La2O2(SO4) in C2/c was studied in SCAN, where its formation energy equals -3.0 eV/atom.
FeK$_2$Ge$_3$Se$_8$ in P2$_1$ was studied in GGA-PBE, where its spin moment of Fe equals 3.12 μB.
Within OFR2, L12 AlZr$_3$ is found to have a volume of 21 Å³/atom. In experiments on AlZr3 (Pm-3m), the volume is 21.18 Å³/atom (diffraction).
jalpaite (CuAg$_3$S$_2$) was studied in r2SCAN meta-GGA, where its lattice constant a equals 8.537 Å and its lattice constant c equals 12.064 Å. Measurements on CuAg3S2 (I41/amd) find a = 8.648 Å (jalpaite, tetragonal I4_1/amd).
TaGa$_3$Ca$_3$Si$_2$O$_{14}$ in P321 was studied in r2SCAN0, where its static dielectric constant equals 21. Measurements on TaGa3Ca3Si2O14 (P321) find a static permittivity of 18.2 (langasite type, ordered, single crystal, along a, 298 K).
CrCl$_2$ in Pnnm was studied in r2SCAN meta-GGA, where its calculated band gap equals 1.4 eV.
Tl$_2$Te in C2/c was studied in optB86b-vdW, where its lattice constant a equals 15.841 Å, its lattice constant b equals 9.016 Å, its lattice constant c equals 31.375 Å and its cell angle β equals 100.58 degrees.
chalcopyrite SnZnAs$_2$ in I$\bar{4}$2d was studied in r2SCAN+rVV10, where its isotropic shear modulus equals 35.6 GPa, its isotropic Young's modulus equals 90.3 GPa, its isotropic Poisson's ratio equals 0.268, its elastic constant C11 equals 95.4 GPa, its elastic constant C12 equals 49.5 GPa and its elastic constant C13 equals 49.0 GPa. In experiments on it, the Young's modulus is 97.7 GPa.